PbSiPAs (R3m, no. 160), external pressure of 8 GPa by rev-vdW-DF2 -> mean Fermi velocity 10.78 10⁵ m/s
cubic strontium titanium trioxide, -2% strain applied along the [110] axis by GW (G₀W₀@PBE) -> calculated smallest direct gap 3.563 eV; vs measured: unstrained SrTiO3 (cubic perovskite, Pm-3m): smallest direct gap = 3.77 eV (single crystal, 300 K, spectroscopic ellipsometry)
Ti2Al3C4 (P63/mmc) by PET-OMAD-S (machine-learned potential) -> shear modulus (Hill average) 141.2 GPa, Young's modulus (Hill average) 342.1 GPa, elastic constant C11 398.0 GPa, elastic constant C12 155.2 GPa, elastic constant C13 85.66 GPa, elastic constant C33 345.2 GPa
Ni6Si2Ge (P-6, no. 174) by PBE -> density of states within about 0.2 eV of the Fermi level 0.318 states/eV per atom
Ruddlesden-Popper Sr2ZrO4, +0.5% strain applied along the [110] axis by r²SCAN -> lattice constant a 4.129 Å, lattice constant c 12.77 Å, density 5.041 g/cm³, mean distance to the nearest neighbour 2.173 Å, shortest distance from Sr to its first shell of neighbours 2.400 Å, longest distance from Sr to its first shell of neighbours 2.400 Å
RuNiSi4 (P4/mmm, no. 123) by MACE-MPA-0 (machine-learned potential) (remark: doubtful: it relaxed to a cell whose proportions differ from the given one's by over 8%) -> shear modulus (Hill average) 27.00 GPa, Young's modulus (Hill average) 76.88 GPa, elastic constant C11 226.7 GPa, elastic constant C12 122.0 GPa, elastic constant C13 151.0 GPa, elastic constant C33 207.2 GPa
SnO (tin(II) oxide), 2D sheet, +3% in-plane biaxial strain by PBE -> mean distance to the nearest neighbour 2.287 Å, height between the outermost atoms 2.281 Å, shortest distance from O to its first shell of neighbours 2.287 Å, longest distance from O to its first shell of neighbours 2.287 Å
CaZrMn2Co2 (Imm2), -1% biaxial strain in the (001) plane by LDA -> net magnetic moment 0.58 μB/atom
Ag3Sb (Pmm2), +2% uniaxial strain along [001] by r²SCAN+rVV10 -> density of states within about 0.2 eV of the Fermi level 0.271 states/eV per atom, mean Fermi velocity 9.508 10⁵ m/s, uniaxial stress, positive in tension 0.897 GPa
LiBaBi (P-6m2, no. 187) by GW (G₀W₀@LDA) -> calculated band gap 0.68 eV
Cu2InGaSe4 (I-4, no. 82), +2% isotropic strain within the (001) plane by PBE -> strain normal to the (001) plane -2.407 %
cubic rubidium hexaiodostannate(IV) by r²SCAN -> lattice constant a 11.70 Å, density 4.354 g/cm³, mean distance to the nearest neighbour 3.157 Å; vs measured: a = 11.6 Å (K2PtCl6 type)